| crystal | symmetry | case | theory | remark | result | experiment |
|---|---|---|---|---|---|---|
| orthorhombic PbZrO3 | No. 38 | - | PBEsol | - | theoretical minimum vertical band gap 2.831 eV | - |
| HgMg3S3Se | P3m1 | - | PET-OMat-S+D3(BJ) (machine-learned potential) | - | atomic volume 24.0 A^3/atom | - |
| orthorhombic Hf3Ni2Si3 | No. 63 | +2.4% (100) biaxial strain | PBEsol | - | maximum distance from Hf to its first-shell neighbors 3.459 Å; (100) out-of-plane strain -2.022 % | - |
| SnSi5C6 | R3 | +1.6% biaxial strain in the (0001) plane, other dimensions held | PBE+D3(BJ) | - | hole conductivity effective mass (directional harmonic mean) 0.611 m₀ | - |
| rhombohedral Ga2InN3 | No. 146 | uniaxially strained by +0.8% along [0001] | r2SCAN | - | lattice parameter a 5.722 Å; c-axis length 16.28 Å; mass per unit volume 6.396 g/cc; mean nearest-neighbor separation 1.983 Å; shortest center-to-vertex distance in the Ga coordination polyhedron 1.925 Å; maximum distance from Ga to its first-shell neighbors 2.036 Å | - |
| orthorhombic Sc2InN3 | No. 71 | pressure: 6 GPa | PBE | - | atomic volume 11.7 A^3/atom | - |
| cubic YB12 | No. 225 | - | PET-OMat-S (machine-learned potential) | - | atomic volume 8.1 A^3/atom | volume 8.11 Å³/atom (diffraction) |
| hexagonal NbW3S8 | No. 187 | - | GFN1-xTB (tight binding) | - | atomic volume 16.9 A^3/atom | - |
| BAlN2 | P-4m2 | -1.5% biaxial strain in the (001) plane | HSE06@PBE | - | theoretical minimum vertical band gap 4.575 eV | - |
| trigonal CdHgSSe | No. 156 | - | PBE | without LO-TO splitting | highest optical phonon frequency at Γ 242 cm⁻¹ | - |
| tetragonal Mg5Cd3S8 | No. 81 | uniaxially strained by -0.5% along [100] | PBEsol | - | atomic volume 23.3 A^3/atom | - |
| orthorhombic ZrTi7Si8 | No. 38 | - | PET-OMAD-S (machine-learned potential) | - | lowest optical-branch frequency at the BZ center (negative for an imaginary mode) -47.02 cm⁻¹ | - |
| alpha-BeI2 | Ibam | - | PBE0@PBE | - | theoretical Eg 5.51 eV | - |
| tetragonal Pt2CuIn | No. 123 | uniaxially strained by +2% along [100] | PBE | - | c-axis length 3.801 Å; mass per unit volume 14.80 g/cc; mean nearest-neighbor separation 2.775 Å; shortest center-to-vertex distance in the Pt coordination polyhedron 2.775 Å; maximum distance from Pt to its first-shell neighbors 2.898 Å; average transverse strain -0.721 % | - |
| IrCoCu4Al6 | P2/m | - | SevenNet-l3i5 (machine-learned potential) | without LO-TO splitting | highest optical phonon frequency at Γ 456 cm⁻¹ | - |
| trigonal Pb3BrI5 | No. 156 | - | r2SCAN+rVV10 | - | B0 15 GPa | - |
| hexagonal BN | - | - | HSE06 | - | theoretical minimum vertical band gap 4.864 eV | BN (hexagonal (layered), P63/mmc): smallest direct gap 6.42 eV (film, 300 K, photocurrent excitation spectroscopy) |
| In2GaAlAs4 | Cm | on the lattice of In2GaAlP4 | HSE06@PBE | - | theoretical Eg 1.66 eV | - |
| NiPt3Al6 | P3m1 | - | PBEsol | - | mass per unit volume 8.736 g/cc; mean nearest-neighbor separation 2.493 Å; lattice parameter a 4.156 Å; c-axis length 10.24 Å; mean distance d_avg of the 11 nearest atoms from the Ni site 2.617 Å | - |
| HfZrTi2Si4 | Pmmm | at 5 GPa | r2SCAN | - | lattice parameter a 3.728 Å; b 4.384 Å; c-axis length 7.579 Å; mass per unit volume 6.405 g/cc; mean nearest-neighbor separation 2.622 Å; shortest center-to-vertex distance in the Ti coordination polyhedron 2.586 Å | - |
| tetragonal ZrMoC2 | No. 123 | -1.5% (001) biaxial strain | PBEsol | doubtful | E(ε) − E(0) 12.44 meV per atom | - |
| wurtzite InP | No. 186 | uniaxially strained by +3% along [0001] | r2SCAN | - | hole conductivity effective mass (directional harmonic mean) 0.180 m₀; E(ε) − E(0) 8.532 meV per atom; axial stress under uniaxial loading (tensile positive) 3.522 GPa | InP (P63mc): hole mass 0.81 m_e (nanostructure, along c, magneto-photoluminescence up to 29 T) |
| cubic TiCo | No. 221 | +0.75% (001) biaxial strain | PET-OMat-S (machine-learned potential) | without LO-TO splitting | highest optical phonon frequency at Γ 216 cm⁻¹ | - |
| cubic Mg3ZnO4 | No. 221 | - | r2SCAN | doubtful | lowest optical-branch frequency at the BZ center (negative for an imaginary mode) 196.5 cm⁻¹ | - |
| cubic SrZrO3 | - | - | PBEsol | - | mass per unit volume 5.354 g/cc; mean nearest-neighbor separation 2.235 Å; lattice parameter a 4.128 Å; mean distance d_avg of the 6 nearest atoms from the Zr site 2.064 Å | density 5.48 g/cm³ (cubic perovskite, pycnometry), a = 4.154 Å (cubic perovskite) |
| tetragonal Sr2ZrTaO6 | No. 123 | - | MACE-MPA-0 (machine-learned potential) | - | ΔEf -3.18 eV per atom | - |
| CaLi2 | I4/mmm | - | PBEsol | - | ΔEf 0.01 eV per atom | CaLi2 (P63/mmc): formation enthalpy -8.701 kJ/mol (solution calorimetry in liquid Sn) |
| ScCu2InO4 | C2/m | - | SevenNet-l3i5 (machine-learned potential) | - | atomic volume 13.6 A^3/atom | - |
| monoclinic Hf2Zr5N7 | No. 12 | - | PBEsol | - | shortest center-to-vertex distance in the N coordination polyhedron 2.229 Å; maximum distance from N to its first-shell neighbors 2.301 Å | - |
| PtCu3Al6 | Pm | +2% uniaxial strain along [001], other dimensions held | PBEsol | - | mean nearest-neighbor separation 2.476 Å; shortest center-to-vertex distance in the Pt coordination polyhedron 2.483 Å; maximum distance from Pt to its first-shell neighbors 2.930 Å | - |
| cubic LiPdGa2 | No. 225 | +0.8% (001) biaxial strain | PET-MAD-S 1.6 (machine-learned potential) | without LO-TO splitting | highest optical phonon frequency at Γ 358 cm⁻¹ | - |
| tetragonal La7Mn2Al | No. 127 | - | PBE | - | total magnetic moment per atom 0.45 μ_B/atom | - |